DFT results

With HSE06+D3, we obtain for TiAl3-type TaPd3 a unit-cell edge length a of 3.835 Å and a lattice parameter c of 7.872 Å. Measurements on it find a = 3.88, c = 7.978 Å (diffraction). With PBEsol, we obtain for Cs2CdGe3Se8 (space group P212121) a cell volume per atom of 30.9 Å³ per atom. In the lab, Cs2CdGe3Se8 (P212121) shows a volume of 31.10 Å³/atom (293 K, diffraction). Calculations on BiSbTeSe2 (space group R3m) (on the r2SCAN+rVV10 structure) with r2SCAN+rVV10 with independent particles and r2SCAN+rVV10's gap yield a high-frequency dielectric constant of 23.6. Measurements on BiSbTeSe2 (alloy, R-3m) find an electronic permittivity of 35 (in the basal plane, infrared reflectance and interference fringes). With MS2, we obtain for monoclinic nickel tungstate (remark: in its own antiferromagnetic order) a magnetization M of 0.00 μB per atom. Calculations on CaCl2-type CaBr2 (space group Pnnm) with r2SCAN yield a cell volume per atom of 32.9 Å³ per atom. Experiment gives it a volume of 32.74 Å³/atom (diffraction). With PBE, we obtain for half-Heusler zirconium nickel tin an effective isotropic shear modulus μ of 73.1 GPa, a tensile modulus (isotropic) of 183 GPa, a Poisson's ratio of a randomly oriented polycrystal of 0.250, an elastic stiffness c11 of 233 GPa, an elastic stiffness c12 of 66.6 GPa and an elastic stiffness c13 of 66.6 GPa. Experiment gives it a shear modulus of 85 GPa (half-Heusler, isotropic polycrystal, printed as c44, RUS), a Young's modulus of 241.1 GPa (half-Heusler, polycrystal, nanoindentation) and a Poisson's ratio of 0.249 (half-Heusler, polycrystal, hot-pressed). Calculations on chromium tetraphosphide (space group C2/c) with vdW-DF-cx yield a spin contribution to the Cr magnetic moment of 0.00 μB. With RPBE, we obtain for Ni2ZrSn (space group Fm-3m) a unit-cell edge length a of 6.365 Å. Experiment gives Ni2ZrSn (Fm-3m) a = 6.27 Å (MnCu2Al type (Heusler), X-ray powder diffraction). With r2SCAN0, we obtain for wolframite-type magnesium tungstate (space group P2/c) a calculated electronic band gap of 6.07 eV. Measurements on it find a band gap of 4.06 eV (wolframite, monoclinic). With r2SCANh, we obtain for Ba2YInTe5 (space group Cmc21) a formation enthalpy of -1.63 eV per atom. Calculations on iridium trisilicide (space group P63mc) with revPBE yield a unit-cell edge length a of 4.795 Å and a lattice parameter c of 6.446 Å. Experiment gives it a = 4.351, c = 6.622 Å (diffraction). With HSE06, we obtain for rock-salt europium telluride (based on the r²SCAN-rVV10 crystal structure) a calculated electronic band gap of 0.75 eV. As measured, it has a band gap of 2.06 eV (1.7 K, 4f-5d, optical spectroscopy). Calculations on rhombohedral perovskite cesium germanium tribromide with vdW-DF2 yield a formation enthalpy of -1.24 eV per atom. Calculations on half-Heusler HoNiSb with OFR2 yield a cell volume per atom of 20.4 Å³ per atom. When it is measured, the volume is 20.74 Å³/atom (diffraction). With rVV10, we obtain for rock-salt sodium fluoride a zone-center transverse-optic mode frequency ω_TO of 255 cm⁻¹. As measured, it has a zone-centre TO phonon of 248 cm⁻¹ (single crystal). Calculations on tungsten oxytetrachloride (space group I4) with PBE (remark: without LO-TO splitting) yield a highest Γ-point phonon frequency of 815 cm⁻¹.